Computed values

Task: estimate the HSE result for Rh4Ti4As3P in P-43m, no. 215.
Answer: ΔEf -1.18 eV/atom

Task: estimate the PBEsol+SOC result for zircon-type CrNdO4.
Answer: electronic DOS in a window of about ±0.4 eV centered on the Fermi energy 1.188 states/eV per atom, largest local magnetic moment (spin contribution) 2.830 Bohr magnetons and magnitude of the largest atomic orbital magnetic moment 2.640 Bohr magnetons
Experimentally, CrNdO4 (I41/amd) has an ordered moment of 0.66 μB (for Cr, 2 K, powder neutron diffraction).

Task: estimate the r2SCAN+D3(BJ) result for Sn2TiZr2Se10 in C2/m, no. 12.
Answer: lattice parameter along the a axis 23.34 Å, b 3.756 Å and c-axis lattice parameter 8.919 Å

Q: What does rev-vdW-DF2 give for SnNbTe3Se in Pm, no. 6?
A: The electronic DOS in a window of about ±0.4 eV centered on the Fermi energy is 0.454 states/eV per atom.